First-principles data

CsSc6Te8 (P-3)
functional: r2SCAN meta-GGA
bulk modulus K: 41 GPa

LiV3O4 (Pm-3m)
functional: r2SCAN meta-GGA
density ρ: 5.09 g/cm^3
energy above the lowest-energy combination of other phases: 41 meV per atom
atomisation energy per atom: 5.76 eV atom⁻¹
density of states at the Fermi level: 0.53 per eV per atom

Li2CuAlSiS5 (C2221)
functional: HSE06 hybrid DFT
cell volume per atom: 19.0 A^3/atom

CdZn3Be4Se8 (P-42m)
functional: HSE06 hybrid DFT
computed VBM–CBM gap: 3.20 eV

ThO2 (P63/mmc)
functional: HSE06+D3
cell volume per atom: 14.2 A^3/atom
measured: ThO2 (Fm-3m): volume = 14.63 Å³/atom (diffraction)

Cu4Te5Se (Pmmn)
functional: r2SCAN meta-GGA
shear modulus μ: 14 GPa
Young's modulus: 38 GPa

NaCrF6 (P42/mcm)
functional: r²SCAN+U+rVV10
remark: the magnetic order is undecided
magnetic moment per atom: 0.00 μB per atom

Ti6Ta2C7 (Fm-3m)
functional: r2SCAN meta-GGA
bulk modulus K: 258 GPa